Formula  Space group  Case  Theory  Result  experimental value
SrCuTeF  P4/nmm  -  r²SCAN  lattice constant a 4.240 Å; lattice constant c 9.204 Å; density 5.976 g/cm³; mean distance to the nearest neighbour 2.583 Å; shortest distance from Cu to its first shell of neighbours 2.657 Å; longest distance from Cu to its first shell of neighbours 2.998 Å  a = 4.247, c = 9.2 Å (diffraction cell quoted from ICSD entry 183708)
LaAlIn2O6  R-3, No. 148  -  r²SCAN  lattice constant a 5.336 Å; lattice constant c 16.93 Å; density 5.865 g/cm³; mean distance to the nearest neighbour 2.035 Å  -
NbV2B6  P6/mmm, No. 191  -  r²SCAN  lattice constant a 5.248 Å; lattice constant c 3.136 Å; density 5.765 g/cm³; mean distance to the nearest neighbour 1.917 Å  -
γ-H4NBr  -  -  HSE06+D3  lattice constant a 5.720 Å; lattice constant c 4.110 Å; density 2.419 g/cm³; mean distance to the nearest neighbour 1.254 Å; shortest distance from H to its first shell of neighbours 1.032 Å; longest distance from H to its first shell of neighbours 1.032 Å  a = 5.826, c = 4.136 Å (diffraction); H4NBr (solid, Pm-3m): density 2.4373 g/cm³ (280 K, cubic)
cadmium diarsenide  I4122, No. 98  -  r²SCAN  lattice constant a 8.057 Å; lattice constant c 4.706 Å; density 5.702 g/cm³; mean distance to the nearest neighbour 2.537 Å; mean distance from Cd to its 4 nearest neighbours 2.724 Å  a = 7.95, c = 4.67 Å (powder, X-ray diffraction), density 5.88 g/cm³ (tetragonal)
Rh2In2Sn  P-3m1  -1.5% biaxial strain in the (0001) plane  r²SCAN  lattice constant a 4.392 Å; lattice constant c 5.625 Å; density 9.791 g/cm³; mean distance to the nearest neighbour 2.709 Å; shortest distance from Rh to its first shell of neighbours 2.665 Å; longest distance from Rh to its first shell of neighbours 3.020 Å  -
BaAu2Sn2  I4/mmm, No. 139  -  r²SCAN  lattice constant a 4.781 Å; lattice constant c 11.61 Å; density 9.619 g/cm³; mean distance to the nearest neighbour 2.981 Å; shortest distance from Sn to its first shell of neighbours 2.823 Å; longest distance from Sn to its first shell of neighbours 2.823 Å  -
monoclinic aluminum niobate  C2/m, No. 12  [010] axis strained uniaxially by -1.5%  r²SCAN  lattice constant a 12.21 Å; lattice constant b 3.710 Å; lattice constant c 6.503 Å; density 4.359 g/cm³; mean distance to the nearest neighbour 1.855 Å; longest distance from O to its first shell of neighbours 2.216 Å  AlNbO4 (C2/m): a = 12.156, b = 3.735, c = 6.489 Å (X-ray powder diffraction, on the paper's own axes)
HfZrTiS6  P3m1, No. 156  -  r2SCAN+D3(BJ)  lattice constant a 3.577 Å; lattice constant c 17.39 Å; density 4.394 g/cm³; mean distance to the nearest neighbour 2.510 Å  -
Cd3S2Se  Immm, No. 71  at 1 gigapascals  HSE  lattice constant a 3.892 Å; lattice constant b 5.515 Å; lattice constant c 11.69 Å; density 6.359 g/cm³; mean distance to the nearest neighbour 2.713 Å; shortest distance from Cd to its first shell of neighbours 2.692 Å  -
Ni5SbTe2  I4/mmm, No. 139  at 8 gigapascals  r2SCAN+rVV10  lattice constant a 3.660 Å; lattice constant c 18.19 Å; density 9.137 g/cm³; mean distance to the nearest neighbour 2.482 Å; shortest distance from Sb to its first shell of neighbours 2.548 Å; longest distance from Sb to its first shell of neighbours 2.588 Å  -
VTaGe4  C2/m, No. 12  at 10 gigapascals  r²SCAN  lattice constant a 8.813 Å; lattice constant b 3.254 Å; lattice constant c 6.515 Å; density 9.992 g/cm³; mean distance to the nearest neighbour 2.635 Å; shortest distance from Ge to its first shell of neighbours 2.621 Å  -
MgMo2O4  Fd-3m  at 3 GPa  r²SCAN  lattice constant a 8.484 Å; density 6.095 g/cm³; mean distance to the nearest neighbour 1.931 Å; shortest distance from Mo to its first shell of neighbours 2.108 Å; longest distance from Mo to its first shell of neighbours 2.108 Å; change in volume -1.347 %  -
L21 HfPd2Al  -  -  GGA-PBEsol  lattice constant a 6.348 Å; density 10.86 g/cm³; mean distance to the nearest neighbour 2.749 Å; shortest distance from Pd to another atom 2.749 Å  a = 6.367 Å (295 K, powder X-ray diffraction)
NiRhF6  R-3, No. 148  under biaxial strain of +1.2% in the (0001) plane  r²SCAN  lattice constant a 4.974 Å; lattice constant c 13.35 Å; density 4.797 g/cm³; mean distance to the nearest neighbour 1.933 Å; shortest distance from F to its first shell of neighbours 1.928 Å; longest distance from F to its first shell of neighbours 1.966 Å  -
B19 MoIr  Pmma  +2% biaxial strain in the (001) plane  GGA-PBEsol  lattice constant a 4.497 Å; lattice constant b 2.800 Å; lattice constant c 4.739 Å; density 16.04 g/cm³; mean distance to the nearest neighbour 2.739 Å; shortest distance from Ir to its first shell of neighbours 2.739 Å  MoIr (Pmma): a = 4.429, b = 2.752, c = 4.804 Å (diffraction, on the paper's own axes)